First-principles data

At the DFT (PBEsol) level, triclinic B<sub>2</sub>Ba<sub>2</sub>CaS<sub>2</sub>Se<sub>4</sub> in No. 2 shows a low-frequency dielectric constant of 13.3.
According to SCAN, trigonal C<sub>6</sub>Nb<sub>3</sub>Ta<sub>2</sub>Ti in No. 156 (remark: doubtful: it includes the strain energy of another functional's geometry) has a heat of formation of -0.72 eV/atom.
At the r2SCAN meta-GGA level, orthorhombic Co<sub>6</sub>PdRh<sub>3</sub> in No. 38 (remark: doubtful: it includes the strain energy of another functional's geometry) shows a heat of formation of 0.04 eV/atom.
At the DFT (PBEsol) level, AlSb (aluminium antimonide) (-1.5% (110) biaxial strain) shows a softest optical mode frequency at q = 0 (negative if unstable) of 317.0 cm-1, a mean high-frequency relative permittivity of 11.85 and a directionally averaged long-wavelength refractive index of 3.442. When unstrained AlSb (F-43m) is measured, the electronic permittivity is 10.24 and the refractive index is 3.18.
At the rev-vdW-DF2 level, cubic Hf<sub>4</sub>O in No. 221 shows an atomic volume of 17.9 Å3/atom.
According to HSE06 hybrid DFT, orthorhombic TaSi<sub>2</sub> (tantalum disilicide) in No. 63 (fixed HfSi<sub>2</sub> cell) has a softest optical mode frequency at q = 0 (negative if unstable) of 43.10 cm-1.
According to HSE06 hybrid DFT, orthorhombic MnRh in No. 51 (remark: not the ground state; doubtful) has an atomic volume of 11.9 Å3/atom. Experiment gives MnRh (Pm-3m) a volume of 14.20 Å³/atom (diffraction).
At the WC level, half-Heusler TiPtGe in F-43m (-1% uniaxial strain along [001]) shows a softest optical mode frequency at q = 0 (negative if unstable) of 194.2 cm-1.
At the GW (G0W0@PBEsol) level, FeGa in Pm-3m (remark: doubtful: the result may owe much to the strain of another method's geometry) shows a near-Fermi-level density of states (DOS, window half-width ≈ 0.2 eV) of 1.260 states/eV per atom.
At the BEEF-vdW level, monoclinic ordered HgSnAs<sub>1.5</sub>Sb<sub>0.5</sub> in No. 5 shows a heat of formation of 0.08 eV/atom.
According to PET-OMat-S (machine-learned potential), LaCu2Ga3 in P6/mmm (-1.6% biaxial strain in the (10-10) plane) has an atomic volume of 17.3 Å3/atom.
At the DFT (PBEsol) level, GaAl4Sb5 in Imm2 shows an atomic volume of 29.1 Å3/atom.
According to HSEsol, orthorhombic Ga<sub>4</sub>NP<sub>3</sub> in No. 25 (remark: without LO-TO splitting) has a highest optical phonon frequency at Γ of 581 cm-1.
At the WC level, tetragonal MoV<sub>7</sub> in No. 139 shows a calculated band gap E<sub>g</sub> of 0.00 eV.
According to DFT (PBEsol), rhombohedral Ag<sub>2</sub>GaSr in No. 166 has a softest optical mode frequency at q = 0 (negative if unstable) of 47.19 cm-1.
According to HSE06 hybrid DFT, orthorhombic Ge<sub>4</sub>PbSn in No. 44 (remark: without LO-TO splitting) has a highest optical phonon frequency at Γ of 278 cm-1.
According to DFT (PBEsol), rhombohedral AlNaS<sub>2</sub> in No. 166 (remark: doubtful) has a softest optical mode frequency at q = 0 (negative if unstable) of 158.0 cm-1.
At the HSE06 hybrid DFT level, rhombohedral Al<sub>3</sub>In<sub>4</sub>P<sub>7</sub> in No. 160 shows an atomic volume of 23.4 Å3/atom.
According to HSE06 hybrid DFT, Ga3AlN3As in Pm has an atomic volume of 13.5 Å3/atom.
At the optPBE-vdW level, tetragonal NRuTa in No. 129 shows an atomic volume of 12.3 Å3/atom.
At the Stillinger-Weber (force field) level, Cd5SSe3Te in R3m (at 8 GPa) shows a softest optical mode frequency at q = 0 (negative if unstable) of 39.40 cm-1.
According to SCAN, monoclinic HfSbZr in No. 15 (remark: doubtful: it includes the strain energy of another functional's geometry) has a heat of formation of -0.61 eV/atom.
At the HSE06+D3(BJ) level, monoclinic ordered FeTaTe<sub>0.5</sub>Se<sub>2.5</sub> in No. 6 (remark: not the ground state) shows a heat of formation of -0.65 eV/atom.
At the PET-MAD-S 1.6 (machine-learned potential) level, tetragonal AsHfLa in No. 129 (remark: without LO-TO splitting) shows a highest optical phonon frequency at Γ of 178 cm-1.
According to DFT (PBEsol), CsKNa2S2 in P4mm has a calculated band gap E<sub>g</sub> of 2.32 eV.
At the HSE06 hybrid DFT level, γ′-Fe4N in Pm-3m shows a calculated band gap E<sub>g</sub> of 0.00 eV.
According to AM05, NiAs-type magnesium telluride (-1.5% (11-20) biaxial strain) has a calculated band gap E<sub>g</sub> of 0.77 eV. Measurements on unstrained MgTe (phase not stated) find a band gap of 3.49 eV.
At the vdW-DF3-opt2 level, triclinic AuCl<sub>6</sub>Zr in No. 2 shows an atomic volume of 24.8 Å3/atom.
At the PET-MAD-S 1.6 (machine-learned potential) level, Pd7In in I4/mmm (+2% uniaxial strain along [100]) shows a ΔE vs. the undeformed cell of 1.585 meV atom⁻¹ and a uniaxial normal stress (compression negative) of 1.670 GPa.
At the DFT (PBEsol) level, orthorhombic BeHg<sub>4</sub>STe<sub>4</sub> in No. 44 shows a heat of formation of -0.16 eV/atom.
At the HISS level, MgTiF6 in Fm-3m (on the lattice of MgZrF6) shows a calculated band gap E<sub>g</sub> of 7.61 eV.
At the DFT (PBEsol) level, tetragonal CSi<sub>5</sub>Y<sub>8</sub> in No. 82 shows a softest optical mode frequency at q = 0 (negative if unstable) of -37.31 cm-1.